With HSE06+D3, we obtain for CH4N2Se in P4/nmm, #129 (at 2 GPa) a calculated Eg of 4.78 eV. Calculations on NpFe2 in Fd-3m with r2SCAN+SOC (remark: doubtful) yield a calculated Eg of 0.00 eV. Calculations on Zr2WTiTe8 in C2/m with MGGAC yield a calculated Eg of 0.00 eV. With r2SCAN0, we obtain for MgSr3Ba4Ge4 in Pm, #6 a calculated Eg of 1.25 eV. Calculations on CoAu5 in Cmmm, #65 (on the lattice of Ir5Co) with r²SCAN yield a calculated Eg of 0.00 eV. With LDA, we obtain for Al4CuNiCo2 in Amm2, #38 a calculated Eg of 0.00 eV. Calculations on Rb2FeSe2 in Ibam with GGA-PBEsol yield a calculated Eg of 0.37 eV. Calculations on HgInPd10Se2 in I4/mmm, #139 (+1% biaxial strain in the (001) plane) with GGA-PBEsol yield a calculated Eg of 0.00 eV. With M06-2X, we obtain for Ge9C in I-4, #82 a calculated Eg of 3.07 eV. With rev-vdW-DF2, we obtain for Zr3TiS8 in R-3m (at 2 GPa) (remark: doubtful: the gap is so narrow that the bands may be crossed or inverted) a calculated Eg of 0.14 eV. With CAM-B3LYP, we obtain for Al5BNP3As2 in Pm (+2% biaxial strain in the (100) plane, other dimensions held) a calculated Eg of 3.61 eV. With r2SCAN+D3(BJ), we obtain for Al4TeSe2S in P3m1 a calculated Eg of 1.03 eV. With HISS, we obtain for NbZr2Hf3N6 in P3m1, #156 a calculated Eg of 0.00 eV. With GGA-PBEsol, we obtain for CoNiInSb in Pmma a calculated Eg of 0.00 eV. In experiments on unstrained AlPt (cubic chiral B20 (FeSi type), P213), the band gap is 0 eV (metallic, no gap). With PBEsol+SOC, we obtain for FeSi-type AlPt (-2.4% uniaxial strain along [001], other dimensions held) a calculated Eg of 0.00 eV. With HSE, we obtain for MoCrNb4B4 in P4/m, #83 (on the lattice of Nb4CrFeB4) a calculated Eg of 0.00 eV. With HSE06+D3, we obtain for C10H5ClO3 in P-1 a calculated Eg of 4.01 eV. Experimentally, SnMgO3 (phase not stated) has an optical gap of 3.38 eV (film, direct allowed, spray-deposited from 1:1 Mg:Sn solution, annealed at 500 C, Tauc plot). With GW (G0W0@PBE), we obtain for SnMgO3 in P4mm, #99 a calculated Eg of 2.67 eV. With MS0, we obtain for K3Tl2Br5 in I4/mmm a calculated Eg of 3.05 eV. Calculations on PtN2O2 in R-3m, #166 (+1.2% uniaxial strain along [1-100]) with HSE06+D3(BJ) yield a calculated Eg of 3.14 eV. With HSE, we obtain for Y4Ti3O12 in R-3 (on the lattice of La4Ti3O12) a calculated Eg of 4.15 eV. With optB86b-vdW+U, we obtain for MoSrPO2 in P4/mmm, #123 (at 12 GPa) a calculated Eg of 0.00 eV. Calculations on KNCO in R3m, #160 with WC yield a calculated Eg of 4.62 eV. Measurements on Cu3AsS4 (Pmn21) find a band gap of 1.24 eV. Calculations on Cu3AsS4 in P-43m, #215 with HSE yield a calculated Eg of 0.00 eV. Calculations on Co4PdNi in P-6m2 with r2SCAN+rVV10 yield a calculated Eg of 0.00 eV. Calculations on AuYSTe in R-3m, #166 with SG4 yield a calculated Eg of 0.00 eV. With WC, we obtain for HfCu2Cs2Se4 in P2, #3 (C222 order with 50% unlike pairs) a calculated Eg of 1.32 eV. Calculations on Cu3Ti4 in I4/mmm, #139 (on the lattice of Ti4Ag3) with WC yield a calculated Eg of 0.00 eV. With r²SCAN, we obtain for ordered HfS1.5Se0.5 in R3m, #160 (on the lattice of Mo2S3Se) a calculated Eg of 0.00 eV. With HSE06+D3(BJ), we obtain for C6H10N2O4 in Ibam, #72 (at 4.5 GPa) a calculated Eg of 2.27 eV. With HSE06+D3, we obtain for C6H5NO2 in P-1, #2 (at 1 GPa) (remark: doubtful: two programs disagree under rVV10) a calculated Eg of 4.37 eV. With HSE, we obtain for Cr2V5Mn in I4/mmm, #139 a calculated Eg of 0.00 eV.